Relaxed structures from a DFT study of Mo on Sn's site in SnO (P4/nmm)

They can include metastable forms and reference structures, such as a clean host or a free molecule. Learned potentials proposed many of the starting structures, and made any amorphous part.

A periodic cell (MoO24Sn23, charge -1, atomic moments summing to 2.5 μB), relaxed in r2SCAN+rVV10 with forces of up to 0.20 eV/Å left:
48
Lattice="7.5891 -3.7946 4.7668 3.7946 7.5891 -4.7668 -3.7946 7.5891 4.7668" pbc="T T T"
Sn 3.243 10.047 -1.684
Sn 2.88 6.631 -1.247
Sn 6.581 6.692 -1.181
Sn 2.877 2.82 -1.081
O 2.84 8.542 -0.133
O 4.773 2.801 0.048
O 0.947 2.879 0.033
O 8.518 2.882 0.042
O 2.88 4.707 0.008
O 6.614 4.76 0.012
O 10.375 4.799 0.041
O 0.967 6.627 -0.028
O 4.717 6.645 0.001
O 8.499 6.68 0.014
O 6.611 8.546 -0.008
O 0.777 10.445 0.14
O 0.846 14.275 0.133
O 2.826 0.938 0.206
Mo 0.862 1.01 0.931
Sn 0.974 4.791 1.146
Sn 0.985 8.577 1.106
Sn 4.703 8.585 1.084
Sn 4.806 0.93 1.202
Sn 4.746 4.765 1.178
Sn 8.485 4.781 1.175
Sn 0.964 12.28 1.19
Sn 2.878 2.807 3.532
Sn 6.582 -0.902 3.631
Sn 6.638 2.837 3.633
Sn 2.889 6.637 3.606
Sn 2.847 10.445 3.632
Sn -0.973 6.625 3.745
Sn 6.672 6.646 3.658
Sn 6.601 10.428 3.657
O 0.961 2.867 4.63
O 2.873 4.733 4.702
O 6.64 0.958 4.804
O 4.74 2.817 4.775
O 6.628 4.685 4.776
O 4.769 6.628 4.806
O 1.018 6.676 4.752
O 2.903 8.546 4.77
O 6.593 8.572 4.762
O -0.971 4.922 4.953
Sn 0.935 4.711 5.859
Sn 4.725 4.711 5.918
Sn 4.758 8.533 5.944
Sn 4.717 0.956 5.979

A periodic cell (MoO24Sn23, charge -1, atomic moments summing to 2.6 μB), relaxed in r2SCAN+rVV10 with forces of up to 0.15 eV/Å left:
48
Lattice="7.5891 -3.7946 4.7668 3.7946 7.5891 -4.7668 -3.7946 7.5891 4.7668" pbc="T T T"
Sn 3.061 6.884 -1.479
Sn 2.923 10.425 -1.269
Sn 6.634 6.678 -1.238
Sn 2.826 2.841 -1.068
O 4.75 6.648 -0.087
O 2.859 8.566 -0.082
O 4.769 2.827 0.016
O 2.854 4.681 0.027
O 6.645 4.751 -0.005
O 0.91 6.681 0.022
O 0.961 10.452 -0.037
O 0.939 14.154 0.047
O 0.917 2.84 0.121
O 8.521 2.835 0.059
O 10.382 4.7 0.058
O 2.868 0.922 0.164
Mo 0.903 0.89 0.897
Sn 0.999 4.823 1.141
Sn 4.719 4.783 1.125
Sn 0.983 8.534 1.117
Sn 4.749 8.54 1.106
Sn 4.795 0.959 1.203
Sn 8.5 4.768 1.181
Sn 0.988 12.277 1.159
Sn 2.833 2.796 3.511
Sn 6.684 2.856 3.604
Sn 2.86 6.645 3.605
Sn 6.632 6.654 3.634
Sn 2.858 10.432 3.631
Sn 6.644 -0.952 3.652
Sn -0.91 6.631 3.682
Sn 6.598 10.386 3.658
O 2.864 0.943 4.734
O 6.663 0.955 4.744
O 0.98 2.838 4.723
O 4.763 2.84 4.724
O 2.861 4.722 4.699
O 4.769 -0.931 4.79
O -0.893 4.757 4.809
O 6.638 4.777 4.763
O 4.724 6.637 4.784
O 1 6.653 4.8
O 2.866 8.543 4.774
O 6.613 8.52 4.827
Sn 4.763 0.974 5.906
Sn 1.007 4.718 5.91
Sn 4.731 4.717 5.895
Sn 4.729 8.523 5.987

A periodic cell (MoO24Sn23, charge -2, atomic moments summing to 2 μB), relaxed in r2SCAN+rVV10 with forces of up to 0.17 eV/Å left:
48
Lattice="7.5891 -3.7946 4.7668 3.7946 7.5891 -4.7668 -3.7946 7.5891 4.7668" pbc="T T T"
Sn 3.282 10.025 -1.773
Sn 2.868 6.659 -1.292
Sn 6.579 6.689 -1.186
Sn 2.879 2.819 -1.07
O 2.847 8.55 -0.13
O 0.947 2.875 0.02
O 8.506 2.876 0.014
O 2.888 4.699 0.002
O 6.61 4.766 -0.005
O 10.363 4.776 0.009
O 0.963 6.63 -0.035
O 4.706 6.657 -0.031
O 8.507 6.675 0.019
O 6.611 8.533 -0.006
O 4.779 2.798 0.062
O 0.836 14.273 0.119
O 2.819 0.936 0.219
O 0.754 10.459 0.193
O 2.826 12.531 0.246
Mo 0.843 1.007 0.924
Sn 1.009 8.569 1.107
Sn 4.691 8.601 1.099
Sn 4.819 0.932 1.209
Sn 0.988 4.787 1.183
Sn 4.744 4.801 1.164
Sn 8.505 4.783 1.202
Sn 0.951 12.304 1.215
Sn 2.851 2.799 3.527
Sn 6.58 -0.907 3.616
Sn 6.643 2.819 3.634
Sn 2.884 6.625 3.579
Sn 2.835 10.445 3.626
Sn 6.576 10.417 3.623
Sn 6.682 6.645 3.668
Sn -0.972 6.605 3.762
O 0.968 2.867 4.675
O 2.874 4.741 4.717
O 6.649 0.948 4.817
O 4.747 2.816 4.797
O 6.636 4.682 4.772
O 4.773 6.628 4.801
O 1.021 6.68 4.752
O 2.9 8.543 4.751
O 6.584 8.581 4.759
Sn 0.954 4.706 5.885
Sn 4.732 4.717 5.918
Sn 4.747 8.544 5.944
Sn 4.729 0.949 5.983

A periodic cell (MoO24Sn23, charge -3, atomic moments summing to 1 μB), relaxed in r2SCAN+rVV10 with forces of up to 0.16 eV/Å left:
48
Lattice="7.5891 -3.7946 4.7668 3.7946 7.5891 -4.7668 -3.7946 7.5891 4.7668" pbc="T T T"
Sn 3.148 10.141 -1.696
Sn 3.044 6.892 -1.555
Sn 6.384 6.851 -1.524
Sn 2.841 2.817 -1.054
O 4.702 6.651 -0.111
O 2.812 8.56 -0.138
O 0.929 2.776 0.109
O 4.745 2.769 0.058
O 8.525 2.851 0.055
O 2.848 4.625 0.068
O 6.593 4.646 0.094
O 0.853 6.625 0.1
O 8.573 6.636 0.097
O 0.916 14.276 0.145
O 2.833 0.921 0.196
O 10.404 4.719 0.191
O 0.8 10.492 0.193
Sn 4.733 8.586 1.024
Mo 0.922 0.942 1.091
Sn 0.988 4.789 1.145
Sn 0.975 8.553 1.114
Sn 4.793 0.93 1.22
Sn 4.715 4.803 1.169
Sn 8.415 4.804 1.205
Sn 1.011 12.301 1.224
Sn 2.528 2.51 3.047
Sn 6.574 -0.997 3.709
Sn 6.649 2.824 3.662
Sn -0.947 6.62 3.735
Sn 2.896 6.625 3.65
Sn 6.703 6.694 3.668
Sn 2.839 10.444 3.688
Sn 6.622 10.46 3.716
O 2.827 0.945 4.64
O 0.948 2.868 4.597
O 6.667 4.773 4.705
O 6.678 0.875 4.768
O 0.984 6.693 4.771
O 4.826 6.699 4.778
O 2.888 8.535 4.843
O 6.645 8.625 4.83
O 4.916 2.837 4.874
O 2.901 4.896 4.851
O -0.935 4.914 4.961
Sn 4.682 0.974 5.905
Sn 1.012 4.683 5.884
Sn 4.746 4.696 5.91
Sn 4.777 8.532 6.006

A periodic cell (MoO50Sn49, charge +1, atomic moments summing to 2.5 μB), relaxed in r2SCAN+rVV10:
100
Lattice="0 -11.3837 4.7668 -7.5891 3.7946 9.5336 -11.3837 3.7946 -4.7668" pbc="T T T"
Sn -12.336 -0.935 -1.167
Sn -8.533 -0.939 -1.164
Sn -12.308 2.894 -1.161
Sn -8.571 2.903 -1.164
O -8.552 0.985 -0.053
O -12.336 -2.828 -0.002
O -8.533 -2.829 0.012
O -4.75 -2.848 0.002
O -10.436 -0.94 -0.02
O -6.649 -0.939 0.02
O -2.834 -0.925 -0.002
O -12.327 0.983 -0.046
O -4.762 0.963 0.021
O -14.226 2.865 -0.039
O -10.436 2.869 0.014
O -10.434 -4.698 0.095
Mo -10.434 -6.649 0.852
Sn -14.222 0.97 1.13
Sn -10.44 0.96 1.13
Sn -6.68 0.979 1.141
Sn -14.249 4.738 1.147
Sn -6.602 -6.652 1.177
Sn -2.855 -2.861 1.16
Sn -10.439 -2.802 1.181
Sn -6.642 -2.84 1.163
Sn -2.894 0.95 1.176
Sn -4.74 -8.544 3.604
Sn -0.942 -8.487 3.623
Sn -12.304 -4.795 3.606
Sn -8.566 -4.791 3.605
Sn -4.727 -4.746 3.606
Sn -12.335 -0.958 3.597
Sn -8.544 -0.952 3.595
Sn -4.759 -0.947 3.604
Sn -16.119 2.811 3.623
Sn -12.341 2.847 3.627
Sn -8.547 2.849 3.617
O -6.657 -8.514 4.726
O -14.218 -4.772 4.729
O -6.639 -4.769 4.725
O -12.325 -2.886 4.724
O -8.549 -2.883 4.718
O -4.746 -2.843 4.75
O -0.836 -10.445 4.8
O -2.815 -8.578 4.758
O -4.709 -6.657 4.755
O -12.334 -6.645 4.813
O -8.542 -6.636 4.814
O -10.437 -4.769 4.78
O -2.841 -4.734 4.774
O -14.215 -0.974 4.771
O -10.437 -0.958 4.753
O -6.658 -0.958 4.761
O -16.113 0.924 4.781
O -12.332 0.938 4.762
O -8.55 0.948 4.759
O -4.765 0.94 4.761
O -14.226 2.832 4.796
O -10.448 2.85 4.777
O -6.643 2.838 4.759
O -16.126 4.707 4.778
O -12.354 4.752 4.793
O -18.024 6.578 4.867
Sn -6.624 -6.643 5.914
Sn -2.84 -6.637 5.921
Sn -14.215 -2.879 5.895
Sn -10.436 -2.858 5.899
Sn -6.655 -2.868 5.889
Sn -14.216 0.923 5.927
Sn -10.44 0.938 5.911
Sn -6.655 0.94 5.912
Sn -14.235 4.731 5.937
Sn -10.437 -6.641 5.971
Sn -18.025 4.685 5.957
Sn -4.751 -8.551 8.365
Sn -16.131 -4.817 8.393
Sn -12.329 -4.754 8.391
Sn -8.534 -4.766 8.386
Sn -4.732 -4.76 8.38
Sn -12.325 -0.967 8.39
Sn -8.541 -0.979 8.385
Sn -16.123 -0.894 8.396
Sn -8.54 2.776 8.399
Sn -12.347 2.851 8.389
O -4.733 -6.665 9.523
O -10.433 -4.761 9.541
O -6.628 -4.76 9.533
O -14.264 -4.721 9.535
O -8.537 -2.869 9.539
O -14.249 -0.986 9.537
O -6.64 -0.978 9.536
O -8.537 -6.65 9.557
O -16.239 -2.852 9.563
O -12.324 -2.863 9.564
O -10.439 -0.965 9.556
O -8.546 0.917 9.55
Sn -6.629 -6.657 10.689
Sn -10.434 -6.647 10.703
Sn -10.42 -2.869 10.701
Sn -6.635 -2.871 10.686

A periodic cell (MoO24Sn23, charge +2, net moment 2 μB), relaxed in HSE06:
48
Lattice="7.5891 -3.7946 4.7668 3.7946 7.5891 -4.7668 -3.7946 7.5891 4.7668" pbc="T T T"
Sn 2.872 2.838 -1.12
Sn 2.901 6.718 -1.147
Sn 6.568 6.68 -1.122
Sn 2.889 10.377 -1.135
O 2.832 4.762 -0.086
O 0.989 6.684 -0.073
O 4.718 2.805 0.005
O 8.55 2.881 0.003
O 6.593 4.757 -0.014
O 6.617 8.527 0.043
O 0.963 10.392 -0.047
O 4.736 10.445 0.039
O 0.968 2.75 0.122
O 10.497 4.775 0.139
O 4.716 6.647 0.063
O 2.872 8.55 0.05
O 2.774 0.932 0.169
Mo 0.941 0.954 0.895
Sn 4.712 4.735 1.134
Sn 0.981 4.838 1.112
Sn 0.932 8.529 1.122
Sn 0.962 12.254 1.121
Sn 4.813 0.952 1.181
Sn 8.46 4.762 1.151
Sn 4.743 8.55 1.211
Sn 6.615 -0.928 3.646
Sn 2.793 2.796 3.616
Sn 6.634 2.852 3.576
Sn 6.623 6.612 3.606
Sn 2.871 6.658 3.623
Sn 2.842 10.425 3.633
Sn 6.608 10.424 3.647
Sn -0.913 6.64 3.653
O 4.713 -0.942 4.712
O 6.703 0.958 4.744
O 4.711 2.801 4.692
O -0.965 4.728 4.714
O 2.834 4.721 4.698
O 6.615 4.708 4.739
O 6.684 8.537 4.732
O 0.957 6.675 4.759
O 4.756 6.65 4.784
O 2.886 8.555 4.809
O -2.857 6.75 4.879
Sn 4.746 0.961 5.878
Sn 4.727 4.714 5.874
Sn 0.969 4.753 5.882
Sn 4.779 8.542 5.907

A periodic cell (MoO24Sn23, charge -2, net moment 2 μB), relaxed in HSE06 with forces of up to 0.11 eV/Å left:
48
Lattice="7.5891 -3.7946 4.7668 3.7946 7.5891 -4.7668 -3.7946 7.5891 4.7668" pbc="T T T"
Sn 3.346 10.072 -1.777
Sn 3.069 6.869 -1.572
Sn 6.642 6.684 -1.172
Sn 2.837 2.819 -1.028
O 2.857 8.555 -0.205
O 4.718 6.642 -0.129
O 0.88 2.834 0.047
O 4.8 2.8 0.04
O 8.489 2.854 0.042
O 10.343 4.732 0.033
O 6.634 4.777 -0.02
O 6.627 8.523 0.007
O 2.851 4.585 0.105
O 0.862 6.64 0.051
O 8.522 6.658 0.051
O 0.842 14.245 0.111
O 0.763 10.469 0.162
O 2.793 0.955 0.264
Mo 0.814 0.972 0.942
Sn 4.683 8.564 1.049
Sn 0.991 4.816 1.144
Sn 4.709 4.796 1.115
Sn 1.02 8.552 1.062
Sn 4.811 0.952 1.202
Sn 8.483 4.765 1.179
Sn 0.969 12.287 1.189
Sn 6.596 -0.927 3.645
Sn 2.887 2.808 3.564
Sn 2.863 6.631 3.623
Sn 2.844 10.433 3.641
Sn 6.658 2.835 3.671
Sn 6.657 6.658 3.696
Sn 6.575 10.405 3.664
Sn -0.972 6.643 3.783
O 0.993 2.855 4.688
O 2.867 4.739 4.729
O 6.624 0.929 4.787
O 4.757 2.826 4.824
O 6.608 4.73 4.779
O 4.742 6.632 4.805
O 1.008 6.691 4.786
O 2.885 8.536 4.752
O 6.561 8.579 4.801
O -0.952 4.937 4.979
Sn 0.951 4.704 5.884
Sn 4.732 4.729 5.919
Sn 4.756 0.947 5.976
Sn 4.727 8.533 5.965

A periodic cell (MoO24Sn23, charge -4), relaxed in HSE06 with forces of up to 0.11 eV/Å left:
48
Lattice="7.5891 -3.7946 4.7668 3.7946 7.5891 -4.7668 -3.7946 7.5891 4.7668" pbc="T T T"
Sn 3.205 7.005 -1.764
Sn 3.17 10.152 -1.756
Sn 6.509 6.776 -1.427
Sn 2.828 2.813 -1.014
O 2.808 8.548 -0.201
O 4.732 6.636 -0.147
O 0.882 2.749 0.048
O 4.792 2.769 0.059
O 8.517 2.841 0.058
O 6.615 4.666 0.05
O 8.52 6.629 0.067
O 0.935 14.318 0.105
O 2.836 0.93 0.19
O 2.829 4.529 0.183
O 10.394 4.732 0.163
O 0.762 6.583 0.214
O 0.814 10.524 0.223
Sn 4.716 8.577 0.947
Mo 0.918 0.957 1.142
Sn 1.02 8.544 1.081
Sn 4.808 0.921 1.2
Sn 0.953 4.738 1.156
Sn 4.714 4.802 1.151
Sn 8.427 4.79 1.18
Sn 1.043 12.332 1.216
Sn 2.493 2.458 2.975
Sn 6.563 -1.012 3.692
Sn 6.679 2.823 3.702
Sn -0.944 6.643 3.743
Sn 2.918 6.615 3.679
Sn 6.748 6.719 3.687
Sn 2.848 10.435 3.687
Sn 6.641 10.476 3.73
O 2.837 0.945 4.632
O 0.938 2.874 4.563
O 6.722 4.801 4.69
O 6.632 0.834 4.754
O 0.995 6.687 4.767
O 4.867 6.7 4.764
O 2.902 8.512 4.816
O 6.659 8.653 4.843
O 4.976 2.866 4.912
O 2.929 4.927 4.904
O -0.929 4.942 4.952
Sn 4.694 0.985 5.888
Sn 1.014 4.67 5.856
Sn 4.792 4.725 5.896
Sn 4.799 8.541 6

A periodic cell (MoO24Sn23, charge -3, net moment 1 μB), relaxed in HSE06:
48
Lattice="7.5891 -3.7946 4.7668 3.7946 7.5891 -4.7668 -3.7946 7.5891 4.7668" pbc="T T T"
Sn 3.254 6.989 -1.721
Sn 3.144 10.17 -1.742
Sn 6.666 6.602 -1.218
Sn 2.857 2.84 -1.028
O 2.83 8.54 -0.222
O 4.75 6.626 -0.125
O 0.88 2.791 0.039
O 6.638 4.711 0.03
O 4.811 2.795 0.062
O 8.509 2.844 0.065
O 8.486 6.616 0.069
O 0.928 14.325 0.119
O 2.831 0.968 0.219
O 2.83 4.548 0.176
O 10.369 4.738 0.166
O 0.758 6.588 0.19
O 0.832 10.509 0.177
Mo 0.903 0.983 1.035
Sn 4.714 8.572 0.96
Sn 1.014 8.545 1.063
Sn 4.824 0.936 1.211
Sn 8.448 4.75 1.221
Sn 0.95 4.758 1.154
Sn 4.688 4.785 1.174
Sn 1.05 12.309 1.196
Sn 2.478 2.406 3.005
Sn 6.556 -0.988 3.683
Sn 6.66 2.835 3.696
Sn 2.906 6.621 3.669
Sn -0.931 6.658 3.742
Sn 6.737 6.711 3.672
Sn 2.852 10.418 3.674
Sn 6.623 10.461 3.721
O 0.941 2.858 4.549
O 2.834 0.927 4.636
O 6.706 4.806 4.695
O 6.598 0.839 4.761
O 0.982 6.712 4.776
O 4.852 6.704 4.753
O 2.904 8.516 4.802
O 6.659 8.645 4.835
O 4.948 2.882 4.902
O -0.927 4.933 4.912
O 2.91 4.93 4.888
Sn 1.008 4.67 5.832
Sn 4.694 1.028 5.903
Sn 4.775 4.741 5.891
Sn 4.795 8.532 5.986

A periodic cell (MoO24Sn23, charge -1, net moment 3 μB), relaxed in HSE06:
48
Lattice="7.5891 -3.7946 4.7668 3.7946 7.5891 -4.7668 -3.7946 7.5891 4.7668" pbc="T T T"
Sn 3.262 10.037 -1.697
Sn 2.879 6.61 -1.215
Sn 6.595 6.696 -1.151
Sn 2.884 2.831 -1.079
O 2.844 8.539 -0.157
O 4.781 2.81 0.048
O 0.949 2.907 0.017
O 2.892 4.708 0.023
O 6.626 4.769 0.007
O 10.352 4.802 0.023
O 0.972 6.609 -0.027
O 4.726 6.649 0.009
O 8.496 6.685 0.018
O 6.607 8.551 0.005
O 8.511 2.881 0.051
O 0.836 14.252 0.103
O 2.846 0.94 0.173
O 0.756 10.454 0.152
Mo 0.867 1.008 0.84
Sn 0.972 4.783 1.138
Sn 0.991 8.583 1.088
Sn 4.698 8.586 1.077
Sn 4.795 0.929 1.181
Sn 4.758 4.762 1.168
Sn 8.492 4.778 1.158
Sn 0.956 12.296 1.184
Sn 6.584 -0.895 3.638
Sn 2.895 2.815 3.568
Sn 2.884 6.631 3.629
Sn 6.635 2.835 3.654
Sn -0.974 6.622 3.747
Sn 6.656 6.649 3.685
Sn 2.85 10.441 3.652
Sn 6.594 10.424 3.66
O 0.962 2.865 4.619
O 2.881 4.726 4.709
O 6.633 0.959 4.814
O 4.741 2.818 4.792
O 6.629 4.678 4.791
O 4.76 6.621 4.822
O 1.02 6.666 4.755
O 2.898 8.54 4.771
O 6.566 8.574 4.763
O -0.971 4.938 4.968
Sn 0.933 4.712 5.847
Sn 4.725 4.712 5.919
Sn 4.749 8.532 5.935
Sn 4.725 0.95 5.976

A periodic cell (MoO24Sn23, charge +3, net moment 1 μB), relaxed in HSE06:
48
Lattice="7.5891 -3.7946 4.7668 3.7946 7.5891 -4.7668 -3.7946 7.5891 4.7668" pbc="T T T"
Sn 2.874 6.685 -1.158
Sn 2.861 10.401 -1.165
Sn 2.971 2.862 -1.14
Sn 6.568 6.676 -1.14
O 0.988 2.705 0.019
O 4.761 2.83 0.048
O 8.507 2.858 0.02
O 2.837 4.73 -0.048
O 6.611 4.758 -0.02
O 4.709 6.649 0.041
O 0.975 6.67 -0.034
O 8.475 6.673 -0.026
O 2.86 8.547 0.007
O 6.604 8.556 0.021
O 0.956 10.402 -0.018
O 4.708 10.456 -0.001
O 2.878 0.933 0.135
O 10.39 4.786 0.134
Mo 0.919 0.949 0.63
Sn 0.979 4.841 1.122
Sn 0.961 8.531 1.119
Sn 0.97 12.236 1.125
Sn 4.806 0.946 1.192
Sn 4.743 4.763 1.157
Sn 8.449 4.769 1.171
Sn 4.729 8.559 1.159
Sn 6.503 -0.894 3.603
Sn 2.827 2.835 3.614
Sn 6.635 2.851 3.606
Sn -0.806 6.627 3.61
Sn 2.891 6.638 3.648
Sn 6.629 6.608 3.62
Sn 6.494 10.374 3.599
Sn 2.833 10.423 3.651
O 6.709 0.927 4.749
O 4.751 2.813 4.73
O -0.985 4.767 4.71
O 6.684 8.553 4.743
O 2.86 4.721 4.756
O 6.648 4.718 4.756
O 0.984 6.644 4.779
O 4.767 6.645 4.794
O -2.863 6.794 4.789
O 2.875 8.531 4.797
Sn 4.718 0.967 5.894
Sn 0.956 4.727 5.889
Sn 4.756 4.716 5.902
Sn 4.759 8.532 5.922

A periodic cell (MoO24Sn23, net moment 2 μB), relaxed in HSE06:
48
Lattice="7.5891 -3.7946 4.7668 3.7946 7.5891 -4.7668 -3.7946 7.5891 4.7668" pbc="T T T"
Sn 2.871 6.675 -1.177
Sn 6.584 6.677 -1.171
Sn 2.87 10.418 -1.189
Sn 2.901 2.834 -1.105
O 0.961 2.772 0.027
O 4.775 2.836 0.038
O 2.844 4.709 0.005
O 6.629 4.761 0.007
O 0.967 6.645 0.014
O 4.718 6.642 0.01
O 2.844 8.554 -0.032
O 6.607 8.55 -0.009
O 0.944 10.447 0.002
O 2.923 0.935 0.098
O 8.51 2.847 0.057
O 10.352 4.75 0.088
Mo 0.945 0.946 0.744
Sn 0.97 4.776 1.144
Sn 0.954 8.544 1.125
Sn 4.728 8.555 1.136
Sn 0.967 12.309 1.149
Sn 4.79 0.94 1.187
Sn 4.747 4.753 1.151
Sn 8.485 4.777 1.183
Sn 6.583 -0.953 3.643
Sn 2.799 2.809 3.566
Sn 6.655 2.839 3.621
Sn 2.868 6.629 3.642
Sn 6.638 6.645 3.638
Sn -0.891 6.646 3.651
Sn 2.852 10.438 3.66
Sn 6.565 10.437 3.655
O 4.752 2.819 4.723
O 2.853 4.721 4.745
O 4.711 -0.91 4.765
O 6.679 0.929 4.768
O 0.928 2.865 4.754
O 6.648 4.738 4.758
O -0.958 4.782 4.778
O 0.989 6.636 4.784
O 4.755 6.635 4.788
O -2.86 6.709 4.775
O 2.866 8.527 4.784
O 6.644 8.56 4.784
Sn 4.728 0.97 5.893
Sn 0.966 4.737 5.902
Sn 4.733 4.706 5.891
Sn 4.743 8.524 5.938

A periodic cell (MoO24Sn23, net moment 4 μB), relaxed in HSE06:
48
Lattice="7.5891 -3.7946 4.7668 3.7946 7.5891 -4.7668 -3.7946 7.5891 4.7668" pbc="T T T"
Sn 2.873 6.674 -1.162
Sn 6.626 6.675 -1.152
Sn 2.86 10.417 -1.154
Sn 2.888 2.878 -1.122
O 2.922 0.943 0.042
O 0.969 2.927 0.018
O 4.77 2.859 0.028
O 10.356 4.748 0.047
O 2.884 4.772 -0.015
O 6.641 4.772 -0.022
O 0.971 6.653 -0.018
O 4.747 6.663 0.004
O 2.853 8.548 0.003
O 6.624 8.556 0.011
O 0.944 10.435 -0.011
O 4.742 10.427 -0.009
O 2.867 12.307 0.008
O 0.938 14.146 0.018
O 8.505 2.834 0.057
Mo 0.95 0.949 0.705
Sn 0.974 4.775 1.141
Sn 4.762 4.769 1.142
Sn 0.948 8.54 1.139
Sn 4.769 0.949 1.172
Sn 8.502 4.764 1.168
Sn 4.746 8.549 1.16
Sn 0.958 12.309 1.151
Sn 2.823 2.819 3.589
Sn 6.642 2.849 3.62
Sn 2.845 6.632 3.629
Sn 6.618 6.638 3.644
Sn 2.851 10.43 3.642
Sn 6.607 -0.908 3.655
Sn -0.91 6.601 3.653
Sn 6.585 10.39 3.671
O 4.732 2.839 4.733
O 2.846 4.708 4.735
O 4.717 -0.903 4.778
O 6.646 0.974 4.785
O 6.632 4.737 4.777
O 0.975 6.618 4.793
O 4.724 6.622 4.797
O 2.847 8.524 4.777
O 6.604 8.514 4.806
Sn 4.732 0.979 5.905
Sn 0.971 4.717 5.906
Sn 4.722 4.718 5.903
Sn 4.718 8.518 5.942

A periodic cell (MoO24Sn23, charge +1, net moment 1 μB), relaxed in HSE06:
48
Lattice="7.5891 -3.7946 4.7668 3.7946 7.5891 -4.7668 -3.7946 7.5891 4.7668" pbc="T T T"
Sn 2.884 6.7 -1.161
Sn 2.881 10.394 -1.157
Sn 2.857 2.852 -1.12
Sn 6.578 6.663 -1.149
O 4.719 2.805 0.008
O 8.56 2.878 0.012
O 2.829 4.746 -0.045
O 6.602 4.74 0.011
O 4.721 6.641 0.033
O 0.97 6.673 -0.029
O 6.622 8.523 0.004
O 2.866 8.554 0.022
O 0.948 10.409 -0.021
O 2.778 0.933 0.11
O 0.961 2.79 0.106
O 0.937 14.286 0.091
Mo 0.944 0.947 0.823
Sn 4.717 4.741 1.142
Sn 0.972 4.818 1.137
Sn 0.941 8.537 1.133
Sn 0.961 12.27 1.143
Sn 4.795 0.951 1.179
Sn 8.478 4.762 1.162
Sn 4.747 8.548 1.17
Sn 6.623 -0.925 3.645
Sn 2.805 2.806 3.59
Sn 6.636 2.854 3.607
Sn -0.927 6.626 3.647
Sn 6.629 6.62 3.623
Sn 2.87 6.659 3.632
Sn 2.846 10.43 3.646
Sn 6.617 10.414 3.64
O 4.733 -0.951 4.733
O 4.723 2.814 4.72
O 2.84 4.741 4.713
O 6.669 8.538 4.747
O 6.685 0.955 4.761
O 0.95 2.857 4.777
O -0.959 4.741 4.752
O 6.62 4.722 4.758
O 0.953 6.678 4.76
O 4.757 6.652 4.787
O 2.883 8.557 4.814
O 6.704 -2.826 4.853
Sn 4.734 0.956 5.883
Sn 0.972 4.749 5.885
Sn 4.722 4.718 5.889
Sn 4.775 8.541 5.919

A periodic cell (MoO24Sn23, charge +1, net moment 3 μB), relaxed in HSE06:
48
Lattice="7.5891 -3.7946 4.7668 3.7946 7.5891 -4.7668 -3.7946 7.5891 4.7668" pbc="T T T"
Sn 2.837 2.906 -1.144
Sn 2.893 6.717 -1.145
Sn 6.611 6.663 -1.136
Sn 2.885 10.373 -1.129
O 2.861 4.805 -0.06
O 0.974 6.686 -0.053
O 2.734 0.944 0.046
O 4.704 2.821 -0.014
O 8.575 2.875 0.003
O 6.615 4.746 -0.006
O 4.749 6.655 0.04
O 6.643 8.516 0.03
O 0.951 10.393 -0.04
O 4.765 10.418 0.032
O 2.862 12.274 -0.02
O 0.962 2.922 0.1
O 2.876 8.547 0.075
O 0.939 14.16 0.107
Mo 0.945 0.955 0.808
Sn 4.726 4.749 1.135
Sn 0.976 4.819 1.138
Sn 8.497 4.751 1.144
Sn 0.932 8.536 1.147
Sn 0.958 12.266 1.148
Sn 4.776 0.963 1.158
Sn 4.769 8.538 1.206
Sn 6.652 -0.871 3.642
Sn 2.814 2.8 3.61
Sn 6.622 2.868 3.613
Sn -0.955 6.579 3.644
Sn 6.608 6.608 3.63
Sn 2.85 6.665 3.622
Sn 2.849 10.427 3.628
Sn 6.643 10.36 3.641
O 4.753 -0.956 4.733
O 4.7 2.826 4.735
O 2.824 4.734 4.694
O 6.747 -2.826 4.789
O 6.659 1 4.776
O 6.599 4.722 4.782
O 4.726 6.645 4.801
O 0.931 6.674 4.759
O 6.64 8.491 4.765
O 2.87 8.564 4.815
Sn 4.742 0.956 5.896
Sn 0.974 4.737 5.885
Sn 4.698 4.729 5.898
Sn 4.761 8.542 5.925

A periodic cell (MoO24Sn23, charge +2, net moment 2 μB), relaxed in DD-RSH-CAM with forces of up to 0.15 eV/Å left:
48
Lattice="7.5891 -3.7946 4.7668 3.7946 7.5891 -4.7668 -3.7946 7.5891 4.7668" pbc="T T T"
Sn 2.918 2.838 -1.105
Sn 2.874 6.678 -1.131
Sn 6.596 6.68 -1.103
Sn 2.859 10.408 -1.127
O 2.845 4.739 -0.05
O 0.968 2.741 0.012
O 4.76 2.84 0.033
O 8.508 2.851 0.03
O 6.623 4.764 -0.016
O 4.715 6.646 0.041
O 0.981 6.665 -0.036
O 8.487 6.683 -0.006
O 2.854 8.545 0.011
O 6.607 8.554 0.04
O 0.955 10.406 -0.018
O 4.713 10.447 0.019
O 2.901 0.936 0.127
O 10.368 4.773 0.111
Mo 0.945 0.955 0.79
Sn 0.971 4.803 1.101
Sn 4.744 4.754 1.125
Sn 0.95 8.53 1.104
Sn 0.961 12.281 1.11
Sn 4.797 0.949 1.175
Sn 8.479 4.76 1.156
Sn 4.723 8.554 1.163
Sn 2.813 2.82 3.637
Sn 6.641 2.841 3.614
Sn 6.633 6.624 3.634
Sn 6.567 -0.936 3.658
Sn -0.873 6.646 3.664
Sn 2.857 6.638 3.66
Sn 2.843 10.424 3.67
Sn 6.565 10.428 3.66
O 4.736 2.815 4.712
O -0.972 4.748 4.724
O 2.848 4.712 4.739
O 6.645 4.711 4.749
O 6.696 0.947 4.752
O 0.978 6.638 4.793
O 4.755 6.64 4.779
O -2.851 6.761 4.774
O 2.866 8.532 4.793
O 6.673 8.548 4.754
Sn 4.73 0.976 5.879
Sn 0.963 4.731 5.885
Sn 4.752 4.718 5.87
Sn 4.754 8.527 5.898
